DFT results

| Formula | Symmetry | System | Method | Remark | Result | measured |
|---|---|---|---|---|---|---|
| Ti2P2As3Br3 | Cm | on the lattice of Ti2P2As3I3 | LDA | - | electronic DOS in a window of about ±0.2 eV centered on the Fermi energy 0.449 states/eV per atom | - |
| C3Si | P3m1, no. 156 | - | GW (G0W0 from PBE) | - | calculated band gap E_g 2.0 eV | - |
| Bi4CaFe2Sr | P4mm, no. 99 | - | rSCAN | not the ground state | calculated band gap E_g 0.0 eV | - |
| Ga3Ru | P42/mnm, no. 136 | - | MACE-MPA-0 (machine-learned potential) | - | V/N 18 Å³/atom | volume 17.56 Å³/atom (diffraction) |
| CdHgS4Zn2 | P3m1, no. 156 | - | GLLB-SC | - | calculated minimum direct band gap 1.590 eV | - |
| Si4TaW | C2/m, no. 12 | +3% uniaxial strain along [100], other dimensions held | BLYP | - | electronic DOS in a window of about ±0.2 eV centered on the Fermi energy 0.256 states/eV per atom | - |
| La2NiO6Si | P4/mmm, no. 123 | - | WC | not the ground state; doubtful: it includes the strain energy of another functional's geometry | ΔH_f -2.8 eV/atom | - |
| MoS3TeV | - | 2D slab, +2.4% biaxial strain in its plane | PBEsol | doubtful | workfunction 5.9 eV | - |
| T2-MgAl2C2 | P-3m1 | +1.2% biaxial strain in the (0001) plane | PBEsol | - | V/N 12 Å³/atom | unstrained MgAl2C2 (P-3m1): volume 11.49 Å³/atom (298 K, diffraction) |
| orthorhombic InS | Pnnm | at 3 GPa | PBEsol | doubtful | ε(0) 27 | - |
| ordered W0.875Mo0.125 | P-4m2, no. 115 | -1.5% uniaxial strain along [110] | r²SCAN | - | electronic DOS in a window of about ±0.2 eV centered on the Fermi energy 0.304 states/eV per atom; E_strain 3.671 meV atom⁻¹; σ_uniaxial (tensile > 0) -4.821 GPa | - |
| trigonal Se | - | -2.25% uniaxial strain along [11-20], other dimensions held | r²SCAN+D3(BJ) | doubtful | hole conductivity effective mass (directional harmonic mean) 0.359 mₑ | unstrained Se (trigonal, P3121): hole mass 1.4 m_e (density-of-states) |
| TaNbCo6 | P4/mmm | +1.6% biaxial strain in the (001) plane | PBE | - | electronic DOS in a window of about ±0.2 eV centered on the Fermi energy 0.988 states/eV per atom | - |
| HfTi2TaN4 | P2/m | - | PBE | - | calculated density 10.13 g/cm³; mean NN distance 2.170 angstrom; a 5.350 angstrom; lattice parameter b 3.094 angstrom; c-axis length 5.368 angstrom; interaxial angle β in the conventional cell 109.4 ° | - |
| Cd2MgSe4Zn | Pmmm, no. 47 | at 3 GPa | PBEsol+D3(BJ)+U | doubtful | electronic DOS in a window of about ±0.2 eV centered on the Fermi energy 0.112 states/eV per atom | - |
| zinc-blende InP | F-43m | - | PBE | - | G_VRH 30.98 GPa; E_Hill 79.15 GPa; elastic stiffness constant C11 86.47 GPa; elastic stiffness constant C12 45.62 GPa; elastic stiffness constant C44 40.96 GPa | shear modulus 33 GPa, Young's modulus 86 GPa, C11 101 GPa, C12 57.6 GPa (cubic ZnS structure), C44 46 GPa (cubic ZnS structure) |
| Ge3PbSe2Te2 | C2/m, no. 12 | - | PW91 | - | calculated band gap E_g 0.3 eV | - |
| CoCuNi2 | R3m, no. 160 | - | PBEsol | - | ħω_p,c 5.445 eV; mean ρ_0 × λ over crystal directions 6.400 10⁻¹⁶ Ω m²; ρ_0λ within the basal plane 5.507 10⁻¹⁶ Ω m²; c-axis resistivity–mean free path product 9.471 10⁻¹⁶ Ω m² | - |
| CuAu-ordered GaAlN2 | P-4m2 | -1.5% biaxial strain in the (110) plane | PBE | - | calculated minimum direct band gap 2.710 eV | - |
| Si5CGe4 | R3m | -2% uniaxial strain along [0001] | GFN1-xTB (tight binding) | - | electronic DOS in a window of about ±0.2 eV centered on the Fermi energy 0.057 states/eV per atom; E_strain 3.857 meV atom⁻¹; σ_uniaxial (tensile > 0) -3.011 GPa | - |
| β-Sn3N4 | P63/m | -3% biaxial strain in the (0001) plane, other dimensions held | r²SCAN | - | ⟨σ_∥⟩ (tension positive) -9.088 GPa | - |
| B1 CdSe | - | started as rocksalt | r²SCAN+D4 | doubtful | electronic DOS in a window of about ±0.4 eV centered on the Fermi energy 0.089 states/eV per atom | - |
| 3C-CSi | F-43m, no. 216 | +2% biaxial strain in the (111) plane, other dimensions held | GW (G0W0 from LDA) | - | calculated minimum direct band gap 5.479 eV | unstrained CSi (cubic, F-43m): smallest direct gap 6.0 eV (300 K) |
| h-Al2Ti | - | +2.25% uniaxial strain along [001] | PET-OMat-S (machine-learned potential) | - | E_strain 3.576 meV atom⁻¹; σ_uniaxial (tensile > 0) 3.202 GPa | - |